Computed values

Formula	Space group	System	Method	Remark	Result	observed
ZrGe₃O₈	Immm	-	DFT-PBEsol	-	reciprocal of the direction-averaged inverse hole effective mass 1.552 m0	-
ZnCuS₂	P3m1	-	DFT-PBE	-	incompressibility 70 GPa	-
PdCoMn	P3m1	-	SevenNet-0 (machine-learned potential)	-	formation energy per atom 0.09 eV atom⁻¹	-
Al₂GaN₂P	P2₁	-	DFT-PBE	-	ρ 3.703 g/cm³; mean nearest-neighbour (NN) spacing 2.004 Å; a 5.858 Å; lattice parameter b 5.477 Å; c lattice constant 5.866 Å; cell angle beta (conventional cell) 119.5 deg	-
Fe₃Si₃P	Pnma	-	DFT-PBE	-	maximum local spin moment 0.820 μB	-
W4MoN5	P-6m2	-1% biaxial strain in the (0001) plane	DFT-PBEsol	-	volume 9.9 A^3/atom	-
Cu₅IrWTi₃	Amm2	at 4 GPa	DFT (r2SCAN)	-	maximum first-shell bond length around copper 3.080 Å; dilatation ΔV/V -2.046 %	-
MoPbS₄	Cmmm	-	DFT-PBEsol	-	ρ 5.134 g/cm³; mean nearest-neighbour (NN) spacing 2.418 Å; a 8.625 Å; lattice parameter b 8.671 Å; c lattice constant 3.731 Å; mean Mo-site bond distance (CN = 6) 2.381 Å	-
Pb6S3SeTe2	C2/m	-1.6% uniaxial strain along [100]	PET-OMAD-S (machine-learned potential)	-	volume 28.5 A^3/atom	-
NbZrSr₂O₆	P4/mmm	at 2 GPa	DFT-PBEsol	-	density of states within about 0.2 eV of the Fermi energy 0.220 states/eV per atom	-
Cu₃CSe	Amm2	-	PET-MAD-S 1.6 (machine-learned potential)	-	lowest ω_opt(Γ) (< 0 if imaginary) 47.74 cm-1	-
simple cubic Si	-	+2% biaxial strain in the (111) plane	DFT-PBEsol	-	computed VBM–CBM gap 0.00 eV	unstrained Si (phase not stated): band gap = 1.12 eV (indirect, intrinsic)
Al₂LiNaO₄	Pc	-2% biaxial strain in the (100) plane	MACE-MPA-0 (machine-learned potential)	-	volume 11.5 A^3/atom	-
zinc-blende AlP	F4̄3m	-	DFT-PBE	-	incompressibility 83 GPa	bulk modulus = 95 GPa
SnHf₂SiO₈	I4̄m2	-	PET-OMat-S (machine-learned potential)	without LO-TO splitting	maximum zone-center phonon frequency (no LO-TO splitting) 916 cm-1	-
Bi2FeAlO6	C2/m	-	WC	doubtful	maximum local spin moment 2.089 μB	-
L21 GaNi₂Ti	-	-	vdW-DF-C09	-	density of states within about 0.2 eV of the Fermi energy 0.832 states/eV per atom; average Fermi velocity 2.891 10⁵ m/s	-
ZrHf₅N₆	P6̄m2	-1% biaxial strain in the (0001) plane	DFT (r2SCAN)	doubtful	E_strained − E_unstrained 5.202 meV/atom	-
GaAlIn₂N₄	P3m1	-	PET-OMAD-S (machine-learned potential)	-	formation energy per atom -0.44 eV atom⁻¹	-
CdMg₃O₄	Pm3̄m	-2% biaxial strain in the (001) plane	DFT-PBEsol	-	lowest ω_opt(Γ) (< 0 if imaginary) 106.3 cm-1; average ε_∞ 3.900; mean long-wavelength refractive index 1.975; birefringence (n_e − n_o) 0.015	-
WVC₂	P6̄m2	-	DFT-PBE	-	Fermi-level density of states 0.531 states/eV per atom; average Fermi velocity 4.725 10⁵ m/s	-
InScY₂N₄	Cm	-1% biaxial strain in the (001) plane	DFT-PBEsol	-	static ε_r 51.8	-
InAgLa₂Sb₄	P4̄m2	-	DFT (LDA)	-	density of states within about 0.2 eV of the Fermi energy 0.432 states/eV per atom	-
NiCoPd₂O₄	P2/m	-	SevenNet-0 (machine-learned potential)	-	volume 11.9 A^3/atom	-
GeSi₁₁	P4̄m2	-	DFT (r2SCAN)	-	reciprocal of the direction-averaged inverse hole effective mass 0.212 m0	-
HfSnSe4	P-4m2	-	PW91	-	computed VBM–CBM gap 0.00 eV	-
ZnMgO₂	R3̄m	+1.2% uniaxial strain along [0001]	DFT-PBE	-	average transverse strain -0.256 %	-
Bi2Sb2Se3Te3	Cm	-	PBE+D3(BJ)	-	formation energy per atom -0.24 eV atom⁻¹	-
alpha-GeTe	-	-	DFT (LDA)	-	elastic stiffness c33 62.55 GPa; elastic stiffness c44 44.64 GPa; Poisson's ratio ν_H in the Hill approximation 0.201; longitudinal sound speed in the polycrystalline material 3.831 km s⁻¹; speed of sound (shear waves, polycrystal) 2.345 km s⁻¹; Debye temperature derived from elastic moduli 261.2 K	Poisson's ratio = 0.27 (resonant ultrasound spectroscopy at room temperature), longitudinal speed of sound = 3.3 km/s (polycrystal, resonant ultrasound spectroscopy), transverse speed of sound = 1.959 km/s (rhombohedral, ceramic, 300 K, ultrasonic flaw detector), Debye temperature = 166 K (calorimetric, from liquid-helium-range heat capacity)
Al₂LuN₃	Immm	-	DFT-PBE	-	volume 10.4 A^3/atom	-
WHfN₂	P6̄m2	+4.5% biaxial strain in the (0001) plane	DFT (r2SCAN)	-	volume 11.3 A^3/atom	-
AlLaLu₂O₆	I4/m	-	r2SCAN+rVV10	doubtful: it includes the strain energy of another functional's geometry	formation energy per atom -3.25 eV atom⁻¹	-